Simulation summary

Formula, Space group, System, Theory, Remark, Result, expt.
GeSi5N8, I-4, "S substituting for N (next to 1 Ge and 2 Si), 6.25% S", GFN1-xTB (tight binding), doubtful, calculated largest energy gap near the Fermi level 2.074 eV, -
Al1 Co1 Ni1, P3m1, "Ni_Co⁰ defect, 27-atom supercell, referenced to the pure elements", PET-OMat-S (machine-learned potential), -, formation energy -0.25 eV, -
Cu1 Ir1 Ni2, Pmmm, -, GGA-PBE, -, lowest zone-center optical phonon frequency (negative if imaginary) 109.8 1/cm, -
C1b MnPtSb, -, "Pb_Sb defect, 1 in every 8 substituted", GGA-PBE, -, ΔE_sub 0.89 eV, -
Ti3MoN2, Imm2, -, r²SCAN, -, calculated energy gap 0.00 eV, -
BiInAsSb, R3m, -, GGA-PBEsol, -, a-axis lattice constant 4.124 Å; c-axis length 21.90 Å; calculated density 8.038 g cm⁻³; average nearest-neighbor distance 2.942 Å; shortest interatomic contact 2.896 Å, -
wurtzite ZnS, P6₃mc, "(112̄0) facet, 3.8 Å thin film", HSE, -, electron affinity (EA) 2.68 eV, "ZnS (zincblende, F-43m): electron affinity 3.9 eV"
ordered Cd₀.₅Zn₀.₅O, P3m1, "V_Zn⁰ defect (site 3 of 3), 36-atom simulation cell", GGA-PBE, -, average outward movement of the atoms coordinating the defect site 0.548 Å; largest host-atom relaxation distance 0.683 Å, -
Ag2 Cu1 Sn1, P2₁/m, -, RPBE, -, N(E) within ~0.2 eV of E_F 0.243 states/eV per atom, -
ordered W₀.₂₅Mo₀.₇₅Se₁.₂₅Te₀.₇₅, P3m1, "V_Se⁰ defect (site 2 of 5), 36-atom simulation cell", rev-vdW-DF2, -, average outward movement of the atoms coordinating the defect site -0.137 Å; largest host-atom relaxation distance 0.155 Å, -
FeSb2, Pnnm, "(001) surface, 6.2 Å film", GGA-PBEsol, doubtful, average nearest-neighbor distance 2.439 Å; slab thickness d between the centres of the outermost atoms 4.521 Å; shortest interatomic contact 2.418 Å, -
WMoS2Se2, Pm, "sheet, 2 layers", r2SCAN+D3(BJ), -, electron affinity (EA) 3.97 eV, -
ordered RuGe₀.₅Si₀.₅, P2₁, "(100) facet, 4.8 Å thin film", GGA-PBE, doubtful: it includes the strain energy of another functional's geometry, surface energy σ 1.62 J m-2, -
CuPt-ordered In₀.₅Al₀.₅P, R3m, "P_Al⁰ defect, 28-atom supercell, referenced to the pure elements", MACE-MPA-0+D3(BJ) (machine-learned potential), -, formation energy 2.54 eV, -
ordered Ta₀.₅Nb₀.₅N, P6̄m2, "(112̄0) facet, 4.4 Å thin film", GGA-PBE, -, surface energy σ 2.99 J m-2, -
LuSi2NbO8, I-4m2, -, SevenNet-l3i5 (machine-learned potential), -, G_Hill 90.30 GPa; Hill Young's modulus E_H 237.6 GPa; C11 377.6 GPa; C12 83.14 GPa; C13 144.5 GPa; C33 456.9 GPa, -
GaAlO3, R3c, -, HSE06@PBE, -, calculated min. direct gap 5.744 eV, "GaAlO3 (alloy, R-3c): band gap 6.45 eV (film, XPS energy-loss onset)"
vacancy-ordered double perovskite Rb₂HfI₆, -, -, HSEsol, -, calculated energy gap 3.04 eV, -
BeZnO2, P3m1, "B substituting for Be, 1 in 9", GGA-PBE, -, a-axis lattice constant 2.963 Å; c-axis length 5.060 Å; mean distance between the dopant and its 4 nearest neighbours 1.547 Å; change in cell volume per atom 0.372 %, -
Al2 Ta1 Ti1, Pmmm, -, MACE-MPA-0 (machine-learned potential), -, ΔH_f -0.34 eV/atom, -
Cu1 Hf1 Zr1, I4mm, -, GGA-PBEsol, -, a-axis lattice constant 3.159 Å; c-axis length 11.06 Å; calculated density 10.03 g cm⁻³; average nearest-neighbor distance 2.799 Å; shortest interatomic contact 2.767 Å, -
O2 Se1 Y2, P3̄m1, "V_O⁰ defect, 30-atom supercell, referenced to the pure elements", SevenNet-0 (machine-learned potential), -, formation energy 5.88 eV, -
Bi2 Cu1 Li1 O6, R32, -, WC, -, ΔH_f -1.02 eV/atom, -
2H-ZnSe, -, "(101̄0) facet, 10.5 Å thin film", GGA-PBEsol, -, calculated energy gap 1.62 eV, "bulk ZnSe (wurtzite, P63mc): band gap 2.8 eV (300 K, direct)"